RuW4Ta2 (R-3m, no. 166)
functional: HSE
remark: doubtful: it includes the strain energy of another functional's geometry
ΔHf: -0.15 eV/atom

HgTe (F-43m, no. 216), +1% biaxial strain in the (110) plane
functional: PET-OMat-S (machine-learned potential)
mean atomic volume: 37.6 A^3/atom
lab value: unstrained HgTe (F-43m): volume = 33.50 Å³/atom (diffraction)

Zn6Cu2Ag2LuLa (Imm2, no. 44)
functional: SevenNet-l3i5 (machine-learned potential)
mean atomic volume: 17.9 A^3/atom

CdAs2 (I4122, no. 98), +1.6% uniaxial strain along [001], other dimensions held
functional: GGA-PBEsol
remark: without LO-TO splitting
highest optical phonon frequency at Γ: 249 cm⁻¹

SnAg4 (I4/m, no. 87)
functional: HSE
mean atomic volume: 18.8 A^3/atom

Ca4OS3 (Pmn21, no. 31), +2.4% shear strain between [100] and [010]
functional: PBE0
calculated minimum direct energy gap: 4.581 eV
E_strained − E_unstrained: 0.191 meV/atom
tangential stress: 0.102 GPa

HfTiZrN3 (Imm2, no. 44)
functional: r²SCAN
mean atomic volume: 11.1 A^3/atom

ScK2SbTe3S (Pm, no. 6), +2.4% uniaxial strain along [001]
functional: GGA-PBEsol
remark: without LO-TO splitting
highest optical phonon frequency at Γ: 244 cm⁻¹